Formula; Space group; Theory; Result; experimental value
RbSrHgBi; No. 216; r²SCAN; "calculated density 6.64 g/cm³; energy above the lowest-energy combination of other phases 46 meV atom⁻¹; cohesive energy E_c 1.98 eV/atom"; -
K2Fe2PdO5; Imma; r²SCAN; atomic volume 17 A^3/atom; -
RbSbS2; No. 2; r2SCAN+rVV10; net spin moment 0.0 μB/atom; -
Sc3Co2Si3; Cmcm; r²SCAN; "calculated density 4.49 g/cm³; energy above the lowest-energy combination of other phases 4 meV atom⁻¹; cohesive energy E_c 5.25 eV/atom; N(E_F) 0.40 per eV per atom"; -
Al(OH)3; No. 161; r2SCAN+rVV10, harmonic; "min. optical phonon freq. at Γ (DFT-r2SCAN, neg. if imag.) 115 cm-1; maximum Γ-point phonon frequency ω_max (r²SCAN, no non-analytic term correction) 3595 cm-1; lowest cell-doubling phonon frequency (r2SCAN, negative if imaginary) 140 cm-1; wavenumber of the largest imaginary mode at the r²SCAN level (written as negative, 0 if absent) 0 cm-1; highest phonon frequency calculated with r2SCAN 3613 cm-1; ratio of upper to lower edge energy of the lowest-energy phonon gap with the r2SCAN meta-GGA (taken as 1 if gapless) 1.16"; Al(OH)3 (gibbsite, P21/c): highest zone-centre phonon = 3620 cm⁻¹ (powder, infrared spectroscopy)
SrPb3; No. 166; r²SCAN; "N(E_F) divided by the mean N(E) on the fuller side 0.83; mean DOS on the fuller side of the Fermi level 0.53 per eV per atom"; -
V2WCl7; No. 8; r2SCAN+U; atomic volume 24 A^3/atom; -
CeScNi4; F-43m; r²SCAN; "largest local moment 0.33 Bohr magnetons; saturation magnetisation μ_0M_s 0.06 T; magnitude of the spin polarization at the Fermi level 45 %; min(E_non-FM) − E_FM 4 meV per magnetic atom"; -